Ba2SeTe (P4/mmm) was studied in TM, where its average volume per atom equals 39.5 Å^3/atom. Within SevenNet-0 (machine-learned potential), CsRbAu2O4 (Amm2, No. 38) (under an applied pressure of 1 GPa) is found to have an average volume per atom of 23.3 Å^3/atom. In experiments on Cd5SeTe4 (alloy, F-43m), the band gap is 1.43 eV (photoluminescence). Cd5SeTe4 (I-4m2) was studied in DFT-HSE06, where its computed smallest direct gap equals 1.432 eV. Within DFT-r2SCAN, MgGe4Se5 (C2/m, No. 12) (remark: doubtful) is found to have an electron effective mass of 0.24 m_e. When ZrNi2Ga (Fm-3m) is measured, the volume is 14.21 Å³/atom (diffraction). Heusler ZrNi2Ga was studied in DFT-r2SCAN, where its average volume per atom equals 13.9 Å^3/atom. Within DFT-PBEsol, Y4AsBi3 (Cmmm, No. 65) is found to have an average volume per atom of 28.6 Å^3/atom. Within LAK, CsCl-type RuSi is found to have an average volume per atom of 12.6 Å^3/atom. Within HISS, SnGe6Si (P3m1) is found to have a computed smallest direct gap of 0.290 eV. Within DFT-HSE06, Ge3SiO8 (R-3, No. 148) is found to have a computed smallest direct gap of 3.643 eV. NaGaGe (P63/mmc, No. 194) was studied in DFT-PBEsol, where its single-crystal elastic constant C33 equals 31.71 GPa, its single-crystal elastic constant C44 equals 10.32 GPa, its isotropic Poisson ratio (VRH) equals 0.223, its longitudinal sound velocity vl (polycrystalline) equals 4.119 km/s, its isotropic aggregate VS equals 2.460 km/s and its elastic Debye temperature θD equals 284.6 K. rock-salt TiC (uniaxial [001] strain of +1.5%, laterally clamped) was studied in AM05, where its electronic DOS in a window of about ±0.2 eV centered on the Fermi energy equals 0.151 states/eV per atom, its mean Fermi speed equals 5.573 10⁵ m/s, its direction-averaged Drude plasma frequency equals 3.580 eV, its Drude plasma frequency for light polarized in the basal plane equals 3.579 eV, its free-carrier plasma energy in the c direction equals 3.582 eV and its (ρλ)_avg over directions equals 23.30 10⁻¹⁶ Ω m². MgV2S6 (C2/m) (-3% biaxial strain in the (001) plane) was studied in DFT-r2SCAN, where its lowest optical phonon frequency at Γ (imaginary shown as negative) equals 85.93 cm-1. Within DFT-HSE06, hexagonal Co3N (uniaxial [0001] strain of +1.5%, laterally clamped) (remark: doubtful: the cell isn't fully relaxed) is found to have a computed Eg of 0.00 eV. Within DFT (LDA), Y2ZnIn (Fm-3m, No. 225) is found to have a lowest optical phonon frequency at Γ (imaginary shown as negative) of 107.6 cm-1. Within DFT-HSE06, BeAg2GeO4 (I-4, No. 82) is found to have an electron effective mass of 0.35 m_e. Within TM, Cu2NiPbO4 (P2/m, No. 10) (remark: not the ground state) is found to have an electronic DOS in a window of about ±0.2 eV centered on the Fermi energy of 0.150 states/eV per atom, a spin polarisation of the electronic states near the Fermi level of 69.29 % and a maximum site-projected spin moment of 1.583 Bohr magnetons. Within DFT-HSE06, Cs2Ca2AsSb (P4mm, No. 99) is found to have a computed smallest direct gap of 2.225 eV. Within DFT-r2SCAN, Ni2PtAl3 (Cmmm, No. 65) is found to have an average volume per atom of 12.7 Å^3/atom. Within DFT-r2SCAN, ScTiCo2 (Cmmm, No. 65) (remark: doubtful) is found to have a cell parameter a of 4.304 Å, a b-axis lattice constant of 4.306 Å, a unit cell dimension c of 6.211 Å, a density of 6.079 g/cm3, a mean NN distance of 2.614 Å and an average bond length from Ti to its 8 closest atoms of 2.573 Å. Within DFT-HSE06, CsRbV2N4 (F-43m, No. 216) (+2% [110] uniaxial strain) is found to have a lowest optical phonon frequency at Γ (imaginary shown as negative) of 69.61 cm-1. BaRuN (P42/mmc) was studied in MACE-MPA-0 (machine-learned potential), where its single-crystal elastic constant C44 equals 20.59 GPa, its isotropic Poisson ratio (VRH) equals 0.322, its longitudinal sound velocity vl (polycrystalline) equals 3.768 km/s, its isotropic aggregate VS equals 1.931 km/s and its elastic Debye temperature θD equals 232.9 K. Within DFT-PBEsol, TiIrAl (P-62m, No. 189) is found to have a cell parameter a of 7.236 Å, a unit cell dimension c of 2.952 Å, a density of 9.941 g/cm3 and a mean NN distance of 2.605 Å. YRh2PtB (P4/mmm, No. 123) was studied in DFT-PBEsol, where its lowest optical phonon frequency at Γ (imaginary shown as negative) equals 82.42 cm-1. Within DFT-PBEsol, Cd3Zn3S2Te4 (Cm, No. 8) (biaxially strained by +1% in the (001) plane) (remark: without LO-TO splitting) is found to have a highest-frequency Γ mode without LO–TO splitting of 274 cm-1. Within DFT-PBEsol, TaVCu6Zn4 (I4/mmm) is found to have an average volume per atom of 12.6 Å^3/atom. MgAl2Se4 (I-4, No. 82) was studied in DFT-PBEsol, where its hole eff. mass (directional harmonic avg.) equals 1.008 m_e, its isotropic shear modulus μ (Hill approximation) equals 18.80 GPa, its aggregate Young's modulus Y (VRH) equals 47.97 GPa, its single-crystal elastic constant C11 equals 51.67 GPa and its single-crystal elastic constant C12 equals 22.41 GPa. Within DFT-r2SCAN, In6NP4As (P3m1) (at 1 GPa) is found to have an average volume per atom of 24.1 Å^3/atom. Experimentally, ZnS (phase not stated) has a thermal conductivity of 0.27 W/(cm K), or 27 W/(m K) (300 K, pulse method) and a thermal conductivity of 27.2 W/(m K) (293 K). Experimentally, ZnS (wurtzite, P63mc) has a thermal conductivity of 27 W/(m K) (in the basal plane). wurtzite ZnS (P63mc, No. 186) was studied in PET-OMat-S (machine-learned potential), where its average lattice thermal conductivity at 300 K equals 32.49 W m-1 K-1, its lattice contribution to the thermal conductivity normal to the c axis at 300 K equals 32.47 W m-1 K-1, its phonon thermal conductivity along the c-axis at 300 K equals 32.54 W m-1 K-1 and its average κL at 300 K (isotopically pure) equals 35.75 W m-1 K-1. Nb10CoIr (C2/m, No. 12) was studied in DFT-HSE06, where its formation energy per atom equals -0.10 eV atom⁻¹. Within rVV10, W3MoS5Se3 (P3m1, No. 156) (uniaxial [11-20] strain of +1.6%, laterally clamped) is found to have a lowest optical phonon frequency at Γ (imaginary shown as negative) of 14.61 cm-1. Within DFT-r2SCAN, WRh4Al3 (P4/mmm) is found to have a density of 10.38 g/cm3, a mean NN distance of 2.579 Å, a cell parameter a of 2.893 Å, a unit cell dimension c of 12.93 Å and a ⟨d⟩ from the Rh site to its 12 NNs of 2.704 Å. Sc2HfInC (P4/mmm) was studied in DFT-r2SCAN, where its lowest optical phonon frequency at Γ (imaginary shown as negative) equals 124.5 cm-1.